Simulation summary

r²SCAN gives Cd4Sb2Te (I4/mmm) a formation energy of 0.22 eV per atom.
GGA-PBEsol gives In2Al4As5P (P3m1) a transverse speed of sound in a polycrystal of 2.827 km/s and an elastic Debye temperature of 324.8 K.
GGA-PBEsol predicts that Ti2WC2 (P4/mbm) (remark: without LO-TO splitting) has a highest zone-center phonon frequency of 638 cm⁻¹.
r²SCAN+D3(BJ) gives CHN (I4mm) (at 2 GPa) a volume of 10.7 Å³ per atom.
HSE06@PBE predicts that RbGaHf2O6 (P4/mmm) (at 5 GPa) has a calculated band gap of 3.37 eV.
GGA-PBEsol gives Ni6AlGaSi4 (P6/mmm) a volume of 12.8 Å³ per atom.
MACE-MPA-0 (machine-learned potential) gives Ba2ScBiO6 (Fm-3m) a shear modulus (Hill average) of 73.87 GPa, a Young's modulus (Hill average) of 182.9 GPa, an elastic constant C11 of 226.3 GPa, an elastic constant C12 of 61.45 GPa, an elastic constant C44 of 68.65 GPa and a Poisson's ratio (Hill average) of 0.238.
DD-RSH-CAM predicts that B4P3As (I-42m) has a calculated band gap of 1.88 eV.
r²SCAN gives WCu5 (Amm2) (-1.5% biaxial strain parallel to (100)) a volume of 12.2 Å³ per atom.
optB88-vdW gives Ta2Al3 (Cmcm) (at 20 GPa) a calculated band gap of 0.00 eV.
r²SCAN gives Cd4HgSTe4 (Cm) a formation energy of -0.51 eV per atom.
r²SCAN predicts that KRbLa2O4 (P-6m2) has a formation energy of -2.90 eV per atom.
r²SCAN predicts that In3Ga3AsSb5 (Pmm2) has a lattice constant a of 5.630 Å, a lattice constant b of 5.685 Å, a lattice constant c of 9.390 Å, a density of 6.837 g/cm³ and a mean distance to the nearest neighbour of 2.896 Å.
EAM (force field) gives CoNiFeCu (Pmm2) (+3% biaxial strain in the (001) plane) a volume of 11.8 Å³ per atom.
GGA-PBEsol gives a sheet of NpTeO5 a mean distance to the nearest neighbour of 1.863 Å, a height between the outermost atoms of 3.534 Å, a lattice constant a of 3.968 Å, a lattice constant b of 10.93 Å and a mean distance from the Te site to its 3 nearest neighbours of 1.947 Å.
DFT-LDA predicts that TiNiCo2 (P4/mmm) (at 5 GPa) has a net magnetic moment of 0.23 μB per atom.
Stillinger-Weber (force field) gives Cd2Hg2SeTe3 (Fmm2) a lowest optical phonon at the zone centre (negative if imaginary) of 63.17 cm⁻¹.
DFT-LDA predicts that HgCdSeTe (R3m) has a lowest optical phonon at the zone centre (negative if imaginary) of 22.92 cm⁻¹.
PET-OMat-S (machine-learned potential) predicts that Li2ThAs2 (P-3m1) has a bulk modulus of 52 GPa.
TPSS gives YbAg2 (Fd-3m) (remark: doubtful: it includes the strain energy of another functional's geometry) a formation energy of -0.33 eV per atom.
HSE gives gamma-lithium orthophosphate (+3% biaxial strain parallel to (010)) a calculated band gap of 7.59 eV. When unstrained Li3PO4 (Pnma) is measured, the optical gap is 8.37 eV (single crystal, 78 K, optical absorption edge at K = 100 cm-1).
DFT-LDA gives PbCu3O4 (Pc) a density of states within about 0.4 eV of the Fermi level of 0.781 states/eV per atom and a largest spin moment on one atom of 0.002 μB.
rVV10 predicts that Hf2TiS2Se4 (P3m1) has a formation energy of -1.34 eV per atom.
GGA-PBEsol predicts that Nb4Cr2IrRh (P4/mmm) has a lattice constant a of 3.088 Å, a lattice constant c of 12.58 Å, a density of 10.67 g/cm³ and a mean distance to the nearest neighbour of 2.661 Å.
r²SCAN gives RbLuS2 (P63/mmc) a calculated smallest direct gap of 3.535 eV.
r²SCAN predicts that Ni3AgSb2Bi (Cm) (under uniaxial strain of +1.5% in the [001] direction, other dimensions fixed) has a calculated band gap of 0.00 eV.
r²SCAN gives Sr2CrNbO6 (C2/m) (AFM stacking of FM (001) layers) a net magnetic moment of 0.00 μB per atom.
MACE-MPA-0 (machine-learned potential) predicts that YGaN2 (P-3m1) has a lowest optical phonon at the zone centre (negative if imaginary) of -191.6 cm⁻¹.
r²SCAN+D3(BJ) predicts that C4H5ClN2O4 (P21/c) (at 1.5 GPa) (remark: doubtful) has a hole mass (harmonic mean over directions) of 7.362 m_e.
GGA-PBEsol gives In3GaNAs3 (R3m) (at 4 GPa) a density of states within about 0.2 eV of the Fermi level of 0.134 states/eV per atom.
PET-OMat-S (machine-learned potential) predicts that CsTaCl6 (caesium hexachlorotantalate) (F-43m) has a lowest optical phonon at the zone centre (negative if imaginary) of 26.92 cm⁻¹.
PET-OMAD-S (machine-learned potential) predicts that Ta6V2Pt (Immm) (remark: without LO-TO splitting) has a highest zone-center phonon frequency of 234 cm⁻¹.